DFT results

We ran PBEsol on tetragonal AgGaSnO4 (I-4, No. 82) and found that its c33 is 64.38 GPa, its c44 is 20.23 GPa, its Poisson's ratio (Voigt–Reuss–Hill average) is 0.389, its polycrystalline longitudinal sound velocity is 3.761 km s⁻¹, its isotropic aggregate VS is 1.604 km s⁻¹ and its θD from the mean sound velocity is 213.7 K.
When trigonal lithium thioindate (P3m1, No. 156) is calculated with PET-OMat-S (machine-learned potential), the lowest q = 0 optical phonon frequency ν_opt (minus sign if imaginary) is 100.6 cm⁻¹.
When luzonite Cu3AsS4 (uniaxial strain ε = +2% along [100]) is calculated with HSE03, the strain energy Es is 1.326 meV/atom and the uniaxial tensile stress (negative in compression) is 1.177 GPa.
When tetragonal Ti3Au (P4/mmm, No. 123) is calculated with r2SCAN, the mean atomic volume is 17.0 Å3/atom. As measured, Ti3Au (Pm-3m) has a volume of 17.83 Å³/atom (diffraction).